Calculated properties

When Al2GaAsSb2 [Imm2] is calculated with DFT-PBE, the computed band gap is 0.58 eV. We ran LAK on hcp copper [P63/mmc] (+2.25% (10-10) biaxial strain, out-of-plane dimension fixed) and found that its density of states within about 0.2 eV of the Fermi level is 0.314 states/eV per atom and its mean Fermi velocity is 10.16 10⁵ m/s. When the Pt-Cu compound PtCu [C2] is calculated with DFT-PBEsol (remark: doubtful), the density of states within about 0.4 eV of the Fermi level is 0.714 states/eV per atom. When marshite (copper(I) iodide) is calculated with HSE06+D3(BJ), the computed band gap is 2.56 eV. Measurements on it find a band gap of 2.94 eV (300 K, direct). We ran DFT-PBEsol on the hafnium zirconium chromium nitride HfZrCrN3 [Imm2] (at 6 GPa) (remark: doubtful) and found that its density of states within about 0.2 eV of the Fermi level is 0.412 states/eV per atom. When MgZnO2 [P-4m2] is calculated with DFT-PBEsol, the lattice constant a is 3.249 Å, the lattice constant c is 4.481 Å, the density is 4.272 g/cm³ and the mean distance to the nearest neighbour is 1.970 Å. When RhCu2Al3 [Fmm2] is calculated with DFT-r2SCAN, the density of states within about 0.2 eV of the Fermi level is 0.349 states/eV per atom. When the tin hafnium sulfide Sn2HfS6 [P-3m1] (-2% biaxial strain parallel to (0001)) is calculated with r2SCAN+D3(BJ), the hole mass (harmonic mean over directions) is 0.397 m_e, the energy relative to the unstrained cell is 10.43 meV/atom and the mean in-plane stress, positive in tension is -3.715 GPa. When MnCrP2S6 [C2] (+1.5% biaxial strain parallel to (001)) is calculated with rev-vdW-DF2, the lattice constant a is 5.984 Å, the lattice constant b is 10.37 Å, the lattice constant c is 6.517 Å, the density is 3.112 g/cm³, the mean distance to the nearest neighbour is 2.164 Å and the shortest distance from P to its first shell of neighbours is 2.081 Å. When Nb2TaCN2 [Immm] is calculated with DFT-PBEsol, the lattice constant a is 3.118 Å, the lattice constant b is 4.398 Å, the lattice constant c is 9.350 Å, the density is 10.54 g/cm³, the mean distance to the nearest neighbour is 2.179 Å and the shortest distance from C to its first shell of neighbours is 2.166 Å. When a sheet of CdI2 (cadmium iodide) is calculated with DFT-PBEsol, the computed band gap is 2.44 eV. When ordered W1.5Mo0.5Ru [Amm2] (at 16 GPa) is calculated with DFT-PBEsol, the density of states within about 0.2 eV of the Fermi level is 0.787 states/eV per atom. We ran PET-OMat-S (machine-learned potential) on In5NAs4 [I-4m2] and found that its energy of formation is -0.08 eV per atom. We ran DFT-PBEsol on body-centered cubic sodium and found that its bulk modulus is 8 GPa. As measured, it has a bulk modulus of 6.42 GPa. We ran DFT-PBE on the vanadium ruthenium boride VRuB [Pmma] and found that its largest spin moment on one atom is 0.000 μB. When BaBrI [F-43m] is calculated with DFT-PBEsol, the lowest optical phonon at the zone centre (negative if imaginary) is 79.08 cm⁻¹. We ran MACE-MPA-0+D3(BJ) (machine-learned potential) on α-cristobalite silica (shear strain of +0.75% between the [110] and [001] directions) and found that its energy relative to the unstrained cell is 0.169 meV/atom and its shear stress is 0.517 GPa. When PbSi2C3 [P3m1] (at 6 GPa) is calculated with GW (G0W0@PBE), the computed band gap is 0.97 eV. We ran DFT-r2SCAN on ordered Sr0.5Ca0.5TiO3 [I-42m] (-3.6% biaxial strain parallel to (001)) and found that its hole mass (harmonic mean over directions) is 0.902 m_e, its energy relative to the unstrained cell is 32.49 meV/atom and its mean in-plane stress, positive in tension is -13.09 GPa. We ran SevenNet-l3i5 (machine-learned potential) on TlO4Cl [F-43m] and found that its volume is 19.6 Å³ per atom. As measured, TlO4Cl (F-43m) has a volume of 18.36 Å³/atom (diffraction). We ran DFT-PBEsol on IrPtGeSi [Pmn21] (under uniaxial strain of -1% in the [010] direction) and found that its density of states within about 0.2 eV of the Fermi level is 0.138 states/eV per atom, its energy relative to the unstrained cell is 1.493 meV/atom and its uniaxial stress, positive in tension is -3.097 GPa. We ran DFT-HSE06 on a sheet of titanium tin sulfide TiSnS4 (+1% equibiaxial in-plane strain) and found that its computed band gap is 0.88 eV. When cubic lead zirconate [Pm-3m] is calculated with DFT-PBEsol, the volume is 14.5 Å³ per atom. In the lab, PbZrO3 (Pbam) shows a volume of 14.27 Å³/atom (100 K, diffraction). We ran SevenNet-0 (machine-learned potential) on GaTi6BSb [P-6] and found that its shear modulus (Hill average) is 42.36 GPa, its Young's modulus (Hill average) is 115.1 GPa, its elastic constant C11 is 189.7 GPa, its elastic constant C12 is 102.9 GPa, its elastic constant C13 is 117.7 GPa and its elastic constant C33 is 164.1 GPa.